## Pd4Te5S3 (space group R3)
PW91 results
remark: doubtful: it includes the strain energy of another functional's geometry
enthalpy of formation: -0.19 eV atom⁻¹

## Fe5Co4Ni (space group P4/mmm)
DFT-PBEsol results
magnetic moment per atom: 2.13 μB per atom
measured: Fe5Co4Ni (alloy, Im-3m): saturation moment per atom 2.126 μB (300 K, VSM saturation at room temperature)

## MoHf2C3 (space group P63mc), N on the C site (next to 1 Hf and 3 Mo), 16.7% N
DFT-PBEsol results
a: 3.534 Å
cell length c: 15.79 Å
mean dopant-site bond length (CN = 4): 2.103 Å
relative variation of the volume per atom: -0.378 %

## MgAg2, thin film exposing the (001) face, about 10 Å thick ({0001} on the underlying hexagonal axes), with Hg for the outermost Ag
PBE+D3 results
remark: doubtful: the cells may differ in a second way, such as a distortion that only some of them made, so their differences needn't come from the stated change
workfunction: 4.06 eV

## MgZnGe2O6 (space group Pmc21), neutral Mg-on-Zn antisite, 40-atom cell, from the pure elements
BLYP results
remark: doubtful: it includes the strain energy of another functional's geometry
formation energy E_f: -3.15 eV

## YF3 (space group Pm-3m), Mn on the Y site, 1 in 8
DFT-r2SCAN results
total spin magnetic moment of the cell: 4 μB
maximum local spin moment: 3.820 μB

## AgCuAl2(100) surface (space group Imm2), 7.3 Å film
PET-MAD-S 1.6 (machine-learned potential) results
surface energy per unit area: 1.17 J/m2

## AgVOSe (space group Pmm2), N on the O site, 25% N
DFT-HSE06 results
total spin magnetic moment of the cell: 7 μB
maximum local spin moment: 1.891 μB

## In2GaAs3 (space group Imm2)
DFT-PBEsol results
a: 4.202 Å
unit-cell parameter b: 12.61 Å
cell length c: 5.953 Å
ρ: 5.516 g/cm^3
average distance from each atom to its closest neighbor: 2.521 Å
minimum nearest-neighbour distance: 2.463 Å

## Ga3Al2As5(11-20) surface (space group R3m), 6.0 Å film
PET-OMat-S (machine-learned potential) results
surface energy per unit area: 0.65 J/m2

## Cd3SSeTe (space group P3m1)
DFT-PBEsol results
a: 4.335 Å
cell length c: 10.67 Å

## CdHfO3 (space group C2/m), (001) surface, 21.2 Å film
DFT-r2SCAN results
VBM depth below vacuum: 6.40 eV